Computed values

PBEsol predicts that CdPbSSe (R3m, #160) has a harmonic mean of the directional hole effective masses of 0.423 m0.
BLYP gives C16 Zr2Ni (I4/mcm) (-0.8% biaxial strain in the (001) plane) a mean atomic volume of 19 Å3/atom. Measurements on unstrained Zr2Ni (I4/mcm) find a volume of 18.32 Å³/atom (diffraction).
PBEsol predicts that Pt3Cu2Hg3 (P4mm) (-1% biaxial strain in the (001) plane) has a density of states N(E) averaged over approximately EF ± 0.2 eV of 0.378 states/eV per atom, a strain energy Es of 1.415 meV per atom and an average in-plane stress (σxx + σyy)/2 (tensile > 0) of -1.142 GPa.
PBEsol gives Ta4Ti3C7 (Cm) (-1% biaxial strain in the (001) plane) a calculated VBM–CBM gap of 0.0 eV.
optB88-vdW predicts that WMo3Se6Te2 (P3m1) (+2% uniaxial strain along [1-100]) has an electron effective mass of 0.77 m0.
r2SCAN predicts that PdAuBi8 (C222) (-1% biaxial strain in the (100) plane) has a distance from Au to its farthest first-shell neighbor of 3.106 Å and a lattice strain perpendicular to the (100) planes of 1.058 %.
PBEsol+U predicts that MgWO4 (Cmcm) (remark: doubtful) has an electron effective mass of 4.50 m0.
PBE+D3(BJ) predicts that HfW2S4Se2 (Cm, #8) has a ρ of 7.924 g/cm^3, a mean nearest-neighbour distance of 2.472 Å, a lattice parameter a of 12.46 Å, a b of 3.297 Å, a unit-cell parameter c of 9.744 Å and a β (conventional cell) of 119.4 degrees.
revTPSS gives PbHgMn4 (P-6m2, #187) (-1.2% isotropic strain within the (10-10) plane) a density of states N(E) averaged over approximately EF ± 0.2 eV of 0.800 states/eV per atom, a spin polarization ratio near the Fermi energy of 13.17 % and a maximum site-projected spin moment of 3.552 Bohr magnetons.
PBEsol predicts that Sc3InN4 (R-3m) (-4.5% uniaxial strain along [0001], other dimensions held) has a harmonic mean of the directional hole effective masses of 0.584 m0 and a longitudinal stress in uniaxial tension (+) or compression (−) of -18.81 GPa.
PBEsol gives Hg2Mg5O7 (R-3m, #166) (remark: doubtful) a harmonic mean of the directional hole effective masses of 1.216 m0.
PBE+D3(BJ) gives SbTaP2I2 (P-6m2) a formation enthalpy of -0.2 eV atom⁻¹.
PET-OMAD-S (machine-learned potential) predicts that ordered Si0.5Ge0.5 (Pmma, #51) has a mean atomic volume of 21 Å3/atom.
PBE gives lithium fluoride (LiF) (-1% uniaxial strain parallel to [001]) a lowest zone-center optical phonon frequency (negative if imaginary) of 268.6 1/cm, a mean clamped-ion dielectric constant of 2.051, an orientationally averaged refractive index in the long-wavelength limit of 1.432 and a refractive index difference ne − no of -0.002. When unstrained LiF (Fm-3m) is measured, the electronic permittivity is 1.936 (at 589 nm, at sodium D line, not extrapolated to infinite wavelength) and the refractive index is 1.4 (approximate).
r²SCAN+rVV10 predicts that CoNi4Si10 (I4/mmm) (+1% biaxial strain in the (001) plane) has a density of states N(E) averaged over approximately EF ± 0.4 eV of 0.193 states/eV per atom, a strain energy Es of 1.473 meV per atom and an average in-plane stress (σxx + σyy)/2 (tensile > 0) of 2.114 GPa.
PBEsol gives NbPb2ScO6 (Amm2, #38) (-4.5% isotropic strain within the (100) plane) (remark: doubtful) a harmonic mean of the directional hole effective masses of 0.694 m0.
PW91 predicts that a two-dimensional crystal of molybdenum diselenide (MoSe2) (ε_biax = -0.5% in plane) has a calculated VBM–CBM gap of 1.6 eV.
r2SCAN predicts that Pt4GeV (P-6m2, #187) ((0001)-plane biaxial strain: +2.4%, cell clamped out of plane) has a net magnetization of 0.3 μ_B/atom.
PBEsol predicts that NbZrBa2O6 (P4/mmm, #123) has a density of states N(E) averaged over approximately EF ± 0.2 eV of 0.241 states/eV per atom.
PBEsol predicts that WC-type niobium mononitride (P-6m2, #187) (+2% uniaxial strain parallel to [0001]) has a mean ε_trans of -0.342 %.
PBE gives WMoCO (P3m1, #156) a Debye temperature from elastic constants of 392.4 K.
SevenNet-0 (machine-learned potential) gives SnNbPb2O6 (I4mm, #107) (remark: doubtful: it relaxed to a cell whose proportions differ from the given one's by over 8%) a mean atomic volume of 16 Å3/atom.
PBE predicts that NbTi4N5 (C2/m, #12) (+2% uniaxial strain parallel to [100]) has a density of states N(E) averaged over approximately EF ± 0.2 eV of 0.440 states/eV per atom, a strain energy Es of 4.457 meV per atom and a longitudinal stress in uniaxial tension (+) or compression (−) of 7.351 GPa.
PBE predicts that ZrBaO2Cl2 (P4mm, #99) (remark: doubtful: it includes the strain energy of another functional's geometry) has a formation enthalpy of -2.7 eV atom⁻¹.
PBE predicts that trirutile magnesium tantalate (-0.8% uniaxial strain parallel to [001]) has a calculated minimum direct band gap of 2.902 eV. Measurements on unstrained MgTa2O6 (P42/mnm) find a band gap of 4.28 eV (absorption edge in optical transmission).
RPBE gives rock-salt silver(I) fluoride a formation enthalpy of -1.0 eV atom⁻¹. In the lab, it shows a formation enthalpy of -204.6 kJ/mol, or -1.06 eV/atom (298 K).
PBEsol predicts that Mn2CoNi (P2/m) has a smallest first-neighbour distance of cobalt of 2.418 Å and a distance from Co to its farthest first-shell neighbor of 2.446 Å.
vdW-DF-cx predicts that GaAl2InAs3Sb (P1, #1) has a harmonic mean of the directional hole effective masses of 0.120 m0.
mBJ gives Be4CdSe5 (I-4m2, #119) a calculated VBM–CBM gap of 3.2 eV.
PBEsol predicts that Co3PO7 (R3m, #160) (fixed Fe3PO7 cell) has a net magnetization of 1.0 μ_B/atom.
PBE gives CoFe5Si5 (C2/m, #12) a maximum site-projected spin moment of 1.760 Bohr magnetons.
revPBE gives Zr3SiO8 (Pmm2, #25) an electron effective mass of 0.57 m0.